Simulation summary

La4SiO8 (space group Pnma) by HSE06 hybrid DFT → electronic permittivity 3.69, refractive index 1.92, birefringence 0.047, reflectance below the gap 0.099, electronic polarisability 22.7 Å³ per formula unit
orthorhombic ZnSeO3 (space group Pnma, #62) by r2SCAN meta-GGA → volume 11.5 Å³ per atom [experiment: ZnSeO3 (Pbca): volume = 13.40 Å³/atom (diffraction)]
orthorhombic Co5B16 (space group Pmma, #51), 600 K by r2SCAN meta-GGA → median free path (heat carriers) 24 nm, median speed (heat carriers) 4.9 km/s, median lifetime (heat carriers) 5.2 ps
rhombohedral AlRhF6 (space group R-3, #148), 600 K by r2SCAN meta-GGA → lattice thermal conductivity 9.0 W/(m K), isotopically pure lattice thermal conductivity 9.0 W/(m K), lattice thermal conductivity in 100 nm grains 6.9 W/(m K), lattice thermal diffusivity 2.6 mm²/s, isochoric heat capacity 3.47 MJ/(m³ K), heat capacity weighted anharmonic linewidth percent of frequency 2.8
MgHgCd2Se4 (space group I-42m), holes by HSE06 + spin-orbit coupling → Seebeck coefficient at 600 K (doping 1e+18 per cm³) 622 μV/K, Seebeck coefficient at 600 K (doping 1e+19 per cm³) 425 μV/K, Seebeck coefficient at 600 K (doping 1e+20 per cm³) 236 μV/K, Seebeck coefficient at 600 K (doping 1e+21 per cm³) 96 μV/K
trigonal Li2BaMnV2O8 (space group P-3, #147), 600 K by r2SCAN+U → median free path (heat carriers) 9.7 nm, median speed (heat carriers) 2.8 km/s, median lifetime (heat carriers) 3.3 ps
rhombohedral Ba4ZrSe6 (space group R-3c, #167) by r2SCAN+rVV10 → rms displacement at 298 K (Ba, c) 0.104 Å, rms displacement at 298 K (Ba, perpendicular to c) 0.111 Å, rms displacement at 298 K (Zr, c) 0.084 Å, rms displacement at 298 K (Zr, perpendicular to c) 0.096 Å, rms displacement at 298 K (Se, c) 0.098 Å, rms displacement at 298 K (Se, perpendicular to c) 0.105 Å
NdB3O6 (space group C2/c), at 600 K by r2SCAN meta-GGA → median speed (heat carriers along the worst direction) 2.5 km/s, median lifetime (heat carriers along the worst direction) 2.6 ps
rhombohedral GdMn3V4O12 (space group R-3, #148) by r2SCAN+U → net moment 1.35 μB per atom
K2NiF4-type Cs2CdCl4 (space group I4/mmm, #139) by r2SCAN and r2SCAN+rVV10 → highest polar longitudinal frequency 269 cm-1
tetragonal Ga2SnTe (space group I-42d, #122), 300 K by r2SCAN+rVV10 → frequency below which heat is carried (50%) 29 cm-1, frequency below which heat is carried (90%) 78 cm-1
cubic Cs2KRhF6 (space group Fm-3m, #225), holes by r2SCAN + spin-orbit coupling (remark: The holes are so heavy that they may hop rather than move in bands, which the calculation assumes) → Seebeck coefficient at 300 K (doping 1e+18 per cm³) 811 μV/K, Seebeck coefficient at 300 K (doping 1e+19 per cm³) 613 μV/K, Seebeck coefficient at 300 K (doping 1e+20 per cm³) 414 μV/K, Seebeck coefficient at 300 K (doping 1e+21 per cm³) 208 μV/K
rhombohedral FeInF6 (space group R-3, #148) by r2SCAN+U → nearest neighbours (Fe–F) 1.94 Å, nearest neighbours (In–F) 2.08 Å
Ag2CdP2S6 (space group C2/c) by r2SCAN+rVV10 → vibrational free energy (50 K) 42 meV/atom, vibrational free energy (100 K) 38 meV/atom, vibrational free energy (200 K) 19 meV/atom, vibrational free energy (298 K) -9 meV/atom, vibrational free energy (600 K) -136 meV/atom, vibrational free energy (1000 K) -362 meV/atom
cubic CuAlCr4Se8 (space group F-43m, #216) by r2SCAN meta-GGA → rms displacement along one axis at 0 K (Cu) 0.049 Å, rms displacement along one axis at 0 K (Al) 0.050 Å, rms displacement along one axis at 0 K (Cr) 0.042 Å, rms displacement along one axis at 0 K (Se) 0.040 Å
L-SbOF (space group Pnma), electrons by r2SCAN + spin-orbit coupling → Seebeck coefficient at 900 K (doping 1e+18 per cm³) -703 μV/K, Seebeck coefficient at 900 K (doping 1e+19 per cm³) -505 μV/K, Seebeck coefficient at 900 K (doping 1e+20 per cm³) -311 μV/K, Seebeck coefficient at 900 K (doping 1e+21 per cm³) -143 μV/K
tetragonal AgCd2InS4 (space group I-42m, #121) by r2SCAN+rVV10 → rms displacement along one axis at 298 K (Ag) 0.181 Å, rms displacement along one axis at 298 K (Cd) 0.141 Å, rms displacement along one axis at 298 K (In) 0.122 Å, rms displacement along one axis at 298 K (S) 0.126 Å
epsilon-FeO(OH), 300 K by r2SCAN+U → lattice thermal conductivity (a) 17 W/(m K), lattice thermal conductivity (b) 10 W/(m K), lattice thermal conductivity (c) 12 W/(m K) [experiment: FeO(OH) (goethite, Pnma): thermal conductivity = 2.91 W/(m K) (polycrystal, 298 K)]
trigonal Ba3CoRu2O9 (space group P-3m1, #164), 300 K by r2SCAN+U → lattice thermal conductivity 6.3 W/(m K), isotopically pure lattice thermal conductivity 6.4 W/(m K), lattice thermal conductivity in 100 nm grains 4.3 W/(m K), lattice thermal diffusivity 2.4 mm²/s, isochoric heat capacity 2.60 MJ/(m³ K), heat capacity weighted anharmonic linewidth percent of frequency 1.6
monoclinic Bi2MgS4 (space group C2/m, #12), holes by r2SCAN + spin-orbit coupling → Seebeck coefficient at 900 K (doping 1e+18 per cm³) 722 μV/K, Seebeck coefficient at 900 K (doping 1e+19 per cm³) 529 μV/K, Seebeck coefficient at 900 K (doping 1e+20 per cm³) 333 μV/K, Seebeck coefficient at 900 K (doping 1e+21 per cm³) 153 μV/K
orthorhombic MgZnS2 (space group Pmn21, #31), 600 K by r2SCAN meta-GGA → median free path (heat carriers) 54 nm, median speed (heat carriers) 2.7 km/s, median lifetime (heat carriers) 19 ps
orthorhombic KBaAsO4 (space group Pnma, #62) by r2SCAN meta-GGA → energy of formation -2.30 eV per atom
orthorhombic YNiSi3 (space group Cmmm, #65) by r2SCAN meta-GGA → thermal pressure at 300 K (a) 3.5 MPa/K, thermal pressure at 300 K (b) 3.2 MPa/K, thermal pressure at 300 K (c) 3.5 MPa/K
SrCaMnF6 (space group P312) by r2SCAN+U (remark: has imaginary modes) → most imaginary phonon frequency -49 cm-1, highest phonon frequency 463 cm-1, highest longitudinal phonon frequency at gamma 463 cm-1
MgS (space group R3m) by r2SCAN meta-GGA (remark: without LO-TO splitting) → top optical phonon 378 cm⁻¹ [experiment: MgS (Fm-3m): highest zone-centre phonon = 240 cm⁻¹ (infrared spectroscopy)]
CeScSb (space group I4/mmm) by r2SCAN+rVV10 → percent change of axes for 1 percent of volume (a) 0.36, percent change of axes for 1 percent of volume (c) 0.29
orthorhombic ZnSiAsP (space group I212121, #24), electrons by HSE06 + spin-orbit coupling → Seebeck coefficient at 600 K (doping 1e+18 per cm³) -554 μV/K, Seebeck coefficient at 600 K (doping 1e+19 per cm³) -358 μV/K, Seebeck coefficient at 600 K (doping 1e+20 per cm³) -178 μV/K, Seebeck coefficient at 600 K (doping 1e+21 per cm³) -62 μV/K
triclinic Pd(AsF6)2 (space group P-1, #2) by r2SCAN+rVV10 and HSE06 → strongest infrared line 595 cm-1, strongest infrared line's intensity 455 km/mol, total infrared intensity 3524 km/mol, highest polar longitudinal frequency 786 cm-1
YRhF6 (space group R-3), at 300 K by r2SCAN meta-GGA → lattice thermal conductivity (a) 2.3 W/(m K), lattice thermal conductivity (b) 2.3 W/(m K), lattice thermal conductivity (c) 3.7 W/(m K)
orthorhombic Sr2MgBi2 (space group Cmc21, #36) by HSE06 + spin-orbit coupling → undoped carriers of each sign (300 K) 1.9e+14 per cm³, undoped carriers of each sign (600 K) 9e+16 per cm³, undoped carriers of each sign (900 K) 1.1e+18 per cm³
triclinic NaBrO2·3H2O (space group P-1, #2) by r2SCAN+rVV10 → rms displacement along one axis at 298 K (Na) 0.152 Å, rms displacement along one axis at 298 K (H) 0.198 Å, rms displacement along one axis at 298 K (Br) 0.194 Å, rms displacement along one axis at 298 K (O) 0.171 Å
orthorhombic GeTe (space group Pnma, #62), electrons by r2SCAN + spin-orbit coupling (remark: The undoped crystal's own electrons and holes change the coefficient by 10 μV/K or more up to 10¹⁹ per cm³ at 600 K and up to 10¹⁹ at 900 K, and the second set's often at heavier doping and lower temperature too. Those values hang on the gap, and on giving electrons and holes the same relaxation time. r2SCAN usually makes a gap too narrow. HSE06 gives these bands a gap of 0.48 eV) → highest power factor over relaxation time (with a coefficient of at least 100 microvolt per K, 600 K) 23 ×10¹⁰ W/(m K² s), highest power factor over relaxation time (with a coefficient of at least 100 microvolt per K, 900 K) 47 ×10¹⁰ W/(m K² s)